At the vdW-DF level, α-calcium difluoride shows a V/N of 14.3 A^3/atom. In experiments on CaF2 (Fm-3m), the volume is 13.59 Å³/atom (diffraction).
At the DFT (r2SCAN) level, platinum dialuminide (I4/mmm, tetragonal) (ε_biax = -1% in the (001) plane) shows a D(E) averaged from about 0.2 eV below to about 0.2 eV above EF of 0.218 states/eV per atom, an average Fermi velocity of 9.883 10⁵ m/s, an E_strained − E_unstrained of 2.889 meV per atom and an avg. in-plane stress (+ = tension) of -3.168 GPa.
At the PBE+D3(BJ) level, CuBiNF (P3m1) shows a V/N of 15.4 A^3/atom.
At the GW (G0W0 from LDA) level, HfSnS3Se (P3m1, trigonal) (+2.4% strain applied along the [1-100] axis) shows a calculated energy gap of 1.00 eV.
According to DFT (PBE), metallic silver (Fm-3m, cubic) has a bulk modulus B0 of 91 GPa. Experiment gives it a bulk modulus of 105 GPa (adiabatic).
According to DFT (PBEsol), In5N2P2As (I-4m2, tetragonal) (ε_biax = -2% in the (001) plane) has a V/N of 21.1 A^3/atom.
According to DFT (PBEsol), ordered MgS0.5Te0.5 (R3m, rhombohedral) has a V/N of 27.5 A^3/atom.
According to rev-vdW-DF2, ordered Ga0.75Al0.25As (I-42m, tetragonal) has a lowest zone-center optical phonon frequency (negative if imaginary) of 76.36 1/cm.
According to SCAN, anatase TiO2 (I41/amd) has a mh* (harmonic average over directions) of 1.455 m₀. Experiment gives it a hole mass of 0.8 m_e (anatase, 298 K).
According to PET-OMat-S (machine-learned potential), Ge5Si2C3 (R3m, rhombohedral) has a lowest zone-center optical phonon frequency (negative if imaginary) of 53.79 1/cm.
At the PET-OMat-S (machine-learned potential) level, PdNi2 (I4/mmm, tetragonal) shows a bulk modulus B0 of 187 GPa.
According to DFT (PBEsol), Ga5AlSb6 (P3m1) has a V/N of 28.7 A^3/atom.
At the MACE-MPA-0 (machine-learned potential) level, Sc4VN5 (R-3m, rhombohedral) shows a bulk modulus B0 of 213 GPa.
According to MACE-MPA-0 (machine-learned potential), Cd2ZnTe3 (P63mc, hexagonal) has an energy difference ΔE with respect to the P3m1 arrangement having 33% dissimilar-atom pairs of -0.409 meV per atom.
At the DFT (r2SCAN) level, MnFe3 (Pmm2, orthorhombic) (ε_biax = +0.8% in the (010) plane) shows a D(E) averaged from about 0.2 eV below to about 0.2 eV above EF of 1.085 states/eV per atom, an average Fermi velocity of 3.076 10⁵ m/s, an E_strained − E_unstrained of 2.588 meV per atom and an avg. in-plane stress (+ = tension) of 5.242 GPa.
According to HSE06@PBE, a 2D sheet of Sb2SeTe2 (uniaxial ε = -1% along the shortest lattice translation) (remark: doubtful) has an ionisation energy of 5.45 eV.
At the DFT (PBEsol) level, Pd3Cu (I4/mmm, tetragonal) shows a V/N of 13.8 A^3/atom.
At the TPSS level, FeCo3PtNi3 (P-4m2) shows a net spin moment of 1.26 Bohr magnetons per atom.
At the vdW-DF-cx level, RuNiAl2 (Cmmm) shows a V/N of 12.6 A^3/atom.
According to BLYP, IrAl3 (Pmm2, orthorhombic) has a heat of formation of -0.48 eV/atom.
At the revTPSS level, NbWVSi6 (Fmm2, orthorhombic) (remark: doubtful: it includes the strain energy of another functional's geometry) shows a heat of formation of -0.56 eV/atom.
According to PBEsol0, GeC (P3m1) (-4.5% biaxial strain in the (0001) plane) has a calculated smallest direct gap of 5.126 eV.
At the DFT (PBEsol) level, WC-type molybdenum mononitride (ε_biax = +2.4% in the (0001) plane) shows a calculated energy gap of 0.00 eV. As measured, unstrained MoN (hexagonal, ordered, P63mc) has a band gap of 0 eV (a metal, no gap).
According to DFT (PBEsol), TaSiAs (P4/nmm) (-0.5% biaxial strain in the (001) plane) has a lattice parameter a of 3.464 Å, a unit-cell parameter c of 7.879 Å, a mass density of 9.974 g/cm3, an average nearest-neighbour interatomic distance of 2.590 Å, a shortest Ta nearest-neighbour distance of 2.650 Å and a longest Ta–neighbour distance in the first coordination sphere of 2.800 Å. Measurements on unstrained TaSiAs (P4/nmm) find a = 3.499, c = 7.857 Å (diffraction).
According to DFT (PBEsol), YTaO4 (P21) (+0.5% biaxial strain in the (010) plane) has a calculated smallest direct gap of 3.262 eV. As measured, unstrained YTaO4 (C2/c) has a band gap of 5.0 eV (transmittance).
According to rigid-ion Morse (force field), Mg5ZnO6 (C2/m, monoclinic) (ε_biax = +1% in the (001) plane) has an E_strained − E_unstrained of 2.014 meV per atom and an avg. in-plane stress (+ = tension) of 3.358 GPa.
At the DFT (PBEsol) level, In3GaN3As (Amm2, orthorhombic) (sheared by +1.5% between the [001] and [100] axes) shows an E_strained − E_unstrained of 0.642 meV per atom and a shearing stress of 0.801 GPa.
According to HSE06@PBE, a 2D sheet of Pt4Tl2Bi3Br3 has a calculated smallest direct gap of 1.993 eV.
According to vdW-DF, In2Ga2SSe3 (P3m1, trigonal) (-3% biaxial (0001) strain at constant perpendicular cell length) has a mh* (harmonic average over directions) of 0.391 m₀.
At the r2SCAN+rVV10 level, PbS (Fm-3m) (on the lattice of PbSe) shows a νH of 0.214. Experiment gives unstrained PbS (Fm-3m) a Poisson's ratio of 0.27 (polycrystal, PECS sintered).
According to PET-OMat-S (machine-learned potential), MnFeCo2 (Imm2) (+2.4% biaxial strain in the (001) plane) has an E_strained − E_unstrained of 12.82 meV per atom and an avg. in-plane stress (+ = tension) of 7.014 GPa.
At the PBE+D3(BJ) level, In4Te2SeS (P3m1, trigonal) (ε_biax = -1% in the (0001) plane) shows a lowest zone-center optical phonon frequency (negative if imaginary) of 17.51 1/cm.